When PbSnTe2 (lead tin telluride) (R3m) ([1-100] axis strained uniaxially by -1.2%) is calculated with WC, the computed band gap is 0.29 eV.
When intermetallic Rh3Pt (I4/mmm) is calculated with PBEsol+DMFT, the computed band gap is 0.00 eV.
When Mg3Zn2Se5 (magnesium zinc selenide) (C2/m) is calculated with GW (G₀W₀@r²SCAN), the computed band gap is 1.44 eV.
We ran hybrid DFT (HSE06) on intermetallic ReIr5 (Cmmm) (-1.5% isotropic strain within the (001) plane) and found that its computed band gap is 0.00 eV.
We ran r²SCAN+D3(BJ) on Ti2Pt2S6TeSe (Cm) and found that its computed band gap is 0.26 eV.
When RuAl2 (Fddd) (-0.75% uniaxial strain along [010]) is calculated with GW (G₀W₀@HSE06), the computed band gap is 1.10 eV. Experimentally, unstrained RuAl2 (Fddd) has a band gap of 0.3 eV (polycrystal, 95% dense, Arrhenius fit of resistivity above 500 K).
When YAgSSe (P21) is calculated with hybrid DFT (HSE06), the computed band gap is 1.94 eV.
We ran PBEsol0 on Be2Zn3CdSe2Te4 (C2) ([100] axis strained uniaxially by -1%) and found that its computed band gap is 2.64 eV.
When Mg2CdZnTe4 (magnesium cadmium zinc telluride) (P-4m2) (at p = 6 GPa) is calculated with PBE0, the computed band gap is 3.49 eV.
When CdGeO3 ilmenite (R-3) is calculated with DD-RSH-CAM, the computed band gap is 4.63 eV.
When RbIF2 (P63/mmc) (in the unit cell of CsIF2) is calculated with DD-r²SCANH+SOC, the computed band gap is 6.13 eV.
When intermetallic ScPdNi4 (F-43m) ([110] axis strained uniaxially by +3%) is calculated with hybrid DFT (HSE06), the computed band gap is 0.00 eV.
When Hf3VN (Pm-3m) (on the lattice of Hf3TiN) is calculated with WC, the computed band gap is 0.00 eV.
We ran DFT (PBEsol) on Y2ScInN4 (yttrium scandium indium nitride) (Cmmm) (at p = 2.5 GPa) and found that its computed band gap is 0.74 eV.
We ran hybrid DFT (HSE06) on MoCuAl4 (P4/mmm) and found that its computed band gap is 0.00 eV.
We ran hybrid DFT (HSE06) on Cs3BS2O (Pm) and found that its computed band gap is 2.28 eV.
When In4GaAs2Sb3 (R3m) is calculated with DFT-LDA, the computed band gap is 0.00 eV.
When Mg5SSeTe3 (R3m) (+0.8% uniaxial strain along [0001]) is calculated with GW (G₀W₀@PBEsol), the computed band gap is 2.76 eV.
When Au3VS3Se (R3m) is calculated with PBEsol+DMFT, the computed band gap is 0.28 eV.
We ran DFT (r2SCAN) on Zn2GeSiP4 (I-4) and found that its computed band gap is 1.39 eV.
When LiGaSeS (I212121) (-0.75% isotropic strain within the (001) plane) is calculated with hybrid DFT (HSE06), the computed band gap is 3.68 eV.
We ran PBEsol+D3(BJ) on InAlP2 (indium aluminum phosphide) (P3m1) (+3% isotropic strain within the (0001) plane) and found that its computed band gap is 1.31 eV. When In0.5Al0.5P (zincblende random alloy, F-43m) is measured, the smallest direct gap is 2.6 eV (film, low-temperature optical absorption).
We ran r²SCAN+SOC on Cs4TlCl5 (cesium thallium chloride) (I4) and found that its computed band gap is 4.27 eV.
We ran LAK on intermetallic AuCu2Zn (I-4m2) and found that its computed band gap is 0.00 eV.
We ran rMS-RPBEl on Cs2PoCl6 (Fm-3m) and found that its computed band gap is 3.76 eV.
We ran AM05 on Sr2SiO4 (I4/mmm) and found that its computed band gap is 4.21 eV.
When CsBe4As3 (cesium beryllium arsenide) (P4/mmm) is calculated with hybrid DFT (HSE06), the computed band gap is 1.16 eV.
When InAl3N3As (R3m) (+1.5% biaxial (0001) strain at constant perpendicular cell length) is calculated with hybrid DFT (HSE06), the computed band gap is 0.00 eV.
When Nowotny–Juza LiZnAs (at p = 1.5 GPa) is calculated with hybrid DFT (HSE06), the computed band gap is 1.65 eV. In the lab, LiZnAs (F-43m) at ambient pressure shows a band gap of 1.51 eV (300 K, optical absorption edge).
We ran evGW0@r²SCAN on intermetallic TiAuAl (F-43m) and found that its computed band gap is 0.91 eV.
We ran HISS on Sr2ZrAlO6 (strontium zirconium aluminum oxide) (Fm-3m) (in the unit cell of Sr2TiAlO6) and found that its computed band gap is 0.00 eV.
When NaLiZrSe3 (sodium lithium zirconium selenide) (C2/m) (+0.8% isotropic strain within the (001) plane) is calculated with DFT (PBEsol), the computed band gap is 1.05 eV.